Computed values

Ag<sub>2</sub>HgGeTeS<sub>3</sub> (Cm, No. 8) by HSE06 with spin-orbit coupling => calculated electronic band gap 0.80 eV
Ta<sub>6</sub>O (C2/m, No. 12) by r²SCAN => density 16.06 g/cm³, decomposition energy ΔE<sub>d</sub> (compound minus competing phases) 9 meV/atom, cohesive energy (E<sub>coh</sub>) 7.85 eV/atom, Fermi-level density of states 0.52 per eV per atom
Sr<sub>2</sub>Au<sub>3</sub>Cd<sub>5</sub> (Cmc2<sub>1</sub>, No. 36) by r2SCAN+rVV10 => net spin moment 0.00 μ_B/atom
Sc<sub>6</sub>Se<sub>5</sub> (C2/m, No. 12), (131) surface plane by r²SCAN => surface energy per unit area 0.46 J m⁻²
Fe<sub>5</sub>Ni<sub>3</sub> (P4/mmm, No. 123), elements: metals by r²SCAN => lowest antisite pair formation energy 0.35 eV
Li<sub>2</sub>CdSnSe<sub>4</sub> (Pna2<sub>1</sub>, No. 33), (100) surface plane by r²SCAN (remark: on (100), next to Cd and Se) => activation barrier E<sub>a</sub> for H<sub>2</sub>(ads) dissociation calculated with the r2SCAN functional 1.34 eV, r2SCAN activation energy for H<sub>2</sub> dissociation from the gas phase 1.239 eV, r²SCAN co-adsorption energy of adjacent H<sub>2</sub> fragments 0.95 eV, E<sub>TS</sub> for H<sub>2</sub> dissociation in r2SCAN 1.24 eV
LaBiOS2 (P21/m) by HSE06 => calculated electronic band gap 1.25 eV; vs expt.: LaBiOS2 (layered BiS2-type, P4/nmm): band gap = 1.1 eV (ceramic, 300 K, ultraviolet photoemission)
BiMg<sub>2</sub>O<sub>2</sub>(AsO<sub>4</sub>) (Cmcm, No. 63) by HSE06 with spin-orbit coupling where it matters, at 300 K => density of states effective mass for electrons m<sub>de</sub> with the HSE06 hybrid functional 2.70 m0
scheelite thorium germanate by r²SCAN => hole polaron level depth (ε<sub>pol</sub> − E<sub>VBM</sub>) 1.91 eV, self-trapping energy E<sub>ST</sub> of a hole 0.661 eV
Y<sub>3</sub>Ge<sub>7</sub> (Cmmm, No. 65) by r²SCAN => mean atomic volume 20.7 Å^3/atom
La8LuSc7O24 (P-1) by HSE06 => bandgap calculated with spin–orbit coupling (SOC) 5.86 eV, density 6.14 g/cm³, decomposition energy ΔE<sub>d</sub> (compound minus competing phases) 5 meV/atom
SrCdGeS<sub>4</sub> (Ama2, No. 40), (110) surface plane by HSE06, as a correction to r2SCAN+rVV10 => HSE06 ionization potential 6.85 eV, E<sub>vac</sub> − E<sub>CBM</sub> (HSE06, most stable face) 3.50 eV
HgZn2Te3 (Cc) by HSE06 => p-type Fermi surface complexity factor calculated with the HSE06 hybrid functional 1.5, smallest principal hole effective mass (HSE06) 0.40 m0, HSE06-calculated hole mass m<sub>h</sub> along the highest-mass direction 0.49 m0, minimum vertical separation between the two highest valence bands near the VBM (HSE06) 0.01 eV, assured p-type complexity factor at the HSE06 level 1.5, assured HSE06 hole DOS effective mass 0.59 m0
Ru<sub>2</sub>SiB<sub>2</sub> (I4/mmm, No. 139), (103) surface plane by the study of adsorption in HSE06+D4 (starting from r2SCAN's structures) => hydrogen adsorption energy E<sub>ads</sub> at the HSE06-D4 level -0.81 eV
tetragonal NdCo9Si4 (I4/mcm), (100) surface plane by r²SCAN => surface energy per unit area 2.30 J m⁻²
Be<sub>8</sub>AlSn<sub>7</sub>As<sub>16</sub> (I-4, No. 82) by r2SCANh => E<sub>form</sub> -0.27 eV/atom
Mg2NbN3 (Cmc21) by r²SCAN => density 3.86 g/cm³, decomposition energy ΔE<sub>d</sub> (compound minus competing phases) 44 meV/atom, cohesive energy (E<sub>coh</sub>) 5.23 eV/atom
PrCoGe (P4/nmm), (001) surface by RPBE => adsorption energy of intact CO<sub>2</sub> (RPBE) -1.08 eV
Co3CuAl4 (P4/mmm), (001) surface by r²SCAN => work function 4.49 eV
L10 VPt, (102) surface plane by r²SCAN => surface energy per unit area 2.63 J m⁻²
BaPt (P6<sub>3</sub>/mmc, No. 194), (10-10) surface plane by r2SCAN+rVV10 => surface energy per unit area 0.74 J m⁻²
Ba<sub>2</sub>SrO<sub>3</sub> (Immm, No. 71) by r2SCAN0 => E<sub>form</sub> -2.80 eV/atom
BiMnO(AsO<sub>4</sub>) (P-1, No. 2) by r2SCAN+U => density 6.25 g/cm³, decomposition energy ΔE<sub>d</sub> (compound minus competing phases) -29 meV/atom
tetragonal strontium hafnate by r2SCAN+rVV10 => net spin moment 0.00 μ_B/atom
Y<sub>3</sub>InO<sub>6</sub> (P1, No. 1) by r²SCAN => mean atomic volume 14.5 Å^3/atom
ScTa<sub>2</sub>O<sub>6</sub> (P321, No. 150), (10-11) surface plane by r²SCAN => surface energy per unit area 1.26 J m⁻²
Ag<sub>8</sub>Cu<sub>8</sub>Hg<sub>7</sub>CoGe<sub>8</sub>S<sub>32</sub> (I-4, No. 82) by r²SCAN => E<sub>form</sub> -0.34 eV/atom
ZrFe<sub>2</sub>Si<sub>2</sub> (I4/mmm, No. 139), non-spin-polarized by r²SCAN => density 6.34 g/cm³, cohesive energy (E<sub>coh</sub>) 5.35 eV/atom, Fermi-level density of states 0.516 per eV per atom
Hf<sub>2</sub>Ag (I4/mmm, No. 139), (001) surface plane by r²SCAN => DFT-r2SCAN adsorption energy of atomic hydrogen -0.71 eV
BaGe<sub>2</sub>O<sub>5</sub> (barium digermanate) (Cmce, No. 64), H<sub>i</sub> by the study of a defect (r2SCAN, against HSE06's band edges) => ΔE<sub>f</sub> of the defect at midgap under optimal growth conditions for its formation -0.46 eV
Nd5GeS4 (I4/m) by r2SCAN+rVV10 => shear modulus μ 50 GPa, elastic modulus 126 GPa
La<sub>2</sub>ZnO<sub>4</sub> (Cmce, No. 64), (110) surface plane by r²SCAN => surface energy per unit area 0.99 J m⁻²